Task: estimate the r²SCAN result for W2Be2C3 in R-3m, #166.
Answer: V/N 8.7 A^3/atom

Task: estimate the r²SCAN result for K4PbO4 in P-1.
Answer: V/N 20.8 A^3/atom
Measurements on it find a volume of 20.79 Å³/atom (diffraction).

Task: estimate the PBE result for HfCoB in Pnma, #62.
Answer: V/N 11.9 A^3/atom

Task: estimate the r²SCAN result for Lu2CO in R-3m, #166.
Answer: V/N 13.9 A^3/atom

Q: What does r²SCAN give for MgPdPtAg in F-43m, #216?
A: The V/N is 15.9 A^3/atom.

Task: estimate the r²SCAN result for Li7Sn2 in Cmmm.
Answer: V/N 17.7 A^3/atom
Measurements on it find a volume of 17.84 Å³/atom (diffraction).

Task: estimate the r2SCAN+U result for Ni3Os2O8 in P1, #1.
Answer: V/N 10.3 A^3/atom

Task: estimate the r²SCAN result for Ge3N4 in C2/m, #12.
Answer: V/N 10.6 A^3/atom

Q: What does HSE06 give for Be3H4ClF in P1, #1?
A: The V/N is 11.9 A^3/atom.

Q: What does r2SCAN+rVV10 give for NdTaO4 in Cmc21, #36?
A: The V/N is 13.2 A^3/atom.
In experiments on NdTaO4 (C2/c), the volume is 13.12 Å³/atom (diffraction).

Q: What does r2SCAN+U give for MnV2O5 in C2/c, #15?
A: The V/N is 11.6 A^3/atom.

Q: What does r²SCAN give for BiCdO2Cl in P21/m, #11?
A: The V/N is 19.0 A^3/atom.
As measured, it has a volume of 18.65 Å³/atom (293 K, diffraction).

Q: What does r²SCAN give for Y4PtGa12 in Im-3m?
A: The V/N is 18.5 A^3/atom.

Task: estimate the r²SCAN result for Sc2Ti2C in P-3m1, #164.
Answer: V/N 17.5 A^3/atom

Q: What does HSE06 give for CaCO3 in P321?
A: The V/N is 12.5 A^3/atom.
Experiment gives CaCO3 (R-3c) a volume of 12.22 Å³/atom (diffraction).

Task: estimate the r²SCAN result for Li2MgSi in F-43m, #216.
Answer: V/N 16.0 A^3/atom

Q: What does r2SCAN+rVV10 give for MgH5S3O11F3 in P1, #1?
A: The V/N is 11.6 A^3/atom.

Task: estimate the r²SCAN result for Fe2CoGe in P4/nmm.
Answer: V/N 11.6 A^3/atom

Q: What does r²SCAN give for KTiF5 in Imma?
A: The V/N is 15.5 A^3/atom.

Q: What does PBE give for TlF in Fm-3m, #225?
A: The V/N is 23.0 A^3/atom.
In experiments on TlF (Pma2), the volume is 20.52 Å³/atom (diffraction).

Task: estimate the r²SCAN result for TiZnSn in P63/mmc, #194 (nonmagnetic calculation).
Answer: V/N 17.7 A^3/atom

Q: What does r²SCAN give for Pa2Au2In in P4/mbm (no spin)?
A: The V/N is 23.5 A^3/atom.

Q: What does PBE give for CaAu in Pnma, #62?
A: The V/N is 25.7 A^3/atom.

Q: What does r²SCAN give for K2LaTa2O7 in I4/mmm, #139?
A: The V/N is 14.5 A^3/atom.